Simulation summary

Formula, Space group, Case, Theory, Remark, Result, experiment
Ga2AuBa, "Cmcm, no. 63", -, r²SCAN, -, elastic Debye temperature θD 188.6 K, -
YGeTaO6, "P4_2nm, no. 102", -, r²SCAN, -, compression modulus 213 GPa, -
In3NiMn2, "P4/mmm, no. 123", -, PBEsol+SOC, -, D(E) averaged from about 0.2 eV below to about 0.2 eV above EF 0.674 states/eV per atom; largest on-site spin moment 3.312 μB; maximum on-site orbital magnetic moment (absolute value) 0.021 μB, -
B1 CdO, -, -, GGA-PBEsol, without LO-TO splitting, highest phonon wavenumber at q = 0 (without LO–TO splitting) 259 cm-1, "highest zone-centre phonon = 262 cm⁻¹ (rocksalt, infrared measurements)"
CoN, "Fm-3m, no. 225", -, RPA@r2SCAN, -, E_f 0.5 eV atom⁻¹, -
ordered CdSnAs0.5Sb1.5, "C2, no. 5", -1.5% biaxial strain in the (100) plane, mBJ, doubtful: the gap is so narrow that the bands may be crossed or inverted, calculated lowest direct bandgap 0.135 eV, -
VTlF6, "R-3, no. 148", -, GGA-PBEsol, without LO-TO splitting, highest phonon wavenumber at q = 0 (without LO–TO splitting) 642 cm-1, -
MgTi2Pt9, P4/mmm, -, LDA, -, D(E) averaged from about 0.4 eV below to about 0.4 eV above EF 0.502 states/eV per atom, -
Cu5Nb3, "P4/mmm, no. 123", -, SevenNet-l3i5 (machine-learned potential), doubtful: it relaxed to a cell whose proportions differ from the given one's by over 8%, lowest ω_opt(Γ) (< 0 if imaginary) 60.81 cm-1, -
Pd2Nb, "Immm, no. 71", +1.2% biaxial strain in the (001) plane, r2SCAN+SOC, -, D(E) averaged from about 0.2 eV below to about 0.2 eV above EF 0.606 states/eV per atom; Fermi-surface average of vF 5.477 10⁵ m/s; ΔE vs. the undeformed cell 5.162 meV/atom; mean in-plane normal stress in the tension-positive convention 4.294 GPa, -
In5N2Sb3, Immm, -, GGA-PBEsol, -, calculated electronic band gap 0.0 eV, -
Nb2CdCa3O9, "P-3m1, no. 164", -, GGA-PBEsol, -, E_f -2.6 eV atom⁻¹, -
C2H8FN4O4P, "Cc, no. 9", at 3 GPa, r2SCAN+D3(BJ), -, largest H–ligand distance in the first coordination shell 1.031 Å; volumetric strain -11.28 %, -
NiCuCs2Cl6, "P-3m1, no. 164", on the lattice of Rb2CuNiCl6, WC, -, D(E) averaged from about 0.2 eV below to about 0.2 eV above EF 0.446 states/eV per atom; spin polarisation in the vicinity of the Fermi level 90.43 %; largest on-site spin moment 1.363 μB, -
4H-GeC, "P6_3mc, no. 186", -3% uniaxial strain along [0001], r²SCAN, -, lowest ω_opt(Γ) (< 0 if imaginary) 122.6 cm-1; mean clamped-ion dielectric constant 7.459; zero-frequency electronic refractive index (directional average) 2.731; optical birefringence (extraordinary minus ordinary) -0.038, -
ordered Hf0.75Zr0.25Se0.75Te1.25, "P3m1, no. 156", at 1 GPa, optPBE-vdW, -, atomic volume 29 Å3/atom, -